Simulation summary

Compound; Symmetry; Case; Method; Theoretical band gap [eV]; expt.
orthorhombic HfTi2N; Cmc2_1, No. 36; -; PBEsol+DMFT; 0.0; -
Ba2LaRuO6; R-3; +2% uniaxial strain along [0001]; DFT (PBEsol); 0.2; -
3R-tungsten disulfide; R3m, No. 160; -; rev-vdW-DF2; 1.0; optical gap 2.07 eV (3R)
trigonal NaAgBaMnV2O8; P3m1, No. 156; -; HSE06 hybrid DFT; 3.2; -
trigonal Ca6SO2I6; P-31m, No. 162; -; DD-RSH-CAM; 4.2; -
Hf3PtS4Te4; P2/m; -; MVS; 0.0; -
rhombohedral PbSiC2; R3m, No. 160; using the GeSiC2 cell parameters; HSE06 hybrid DFT; 0.0; -
orthorhombic Co5Ni; Cmmm, No. 65; +1.6% axial strain in the [100] direction; r2SCAN meta-GGA; 0.0; -
monoclinic C2H8FN4O4P; Cc, No. 9; -; HSE06+D3(BJ); 6.7; -
WGe2; P6222; -; vdW-DF2; 0.0; -
zircon-type scandium vanadate; I4_1/amd, No. 141; +1% biaxial strain parallel to (001); mBJ; 3.7; unstrained ScVO4 (I41/amd): optical gap 3.49 eV (77 K, lowest band of the luminescence excitation spectrum)
hexagonal AlB3N3Sb; P-6m2, No. 187; using the AlB3N3As cell parameters; rev-vdW-DF2; 0.0; -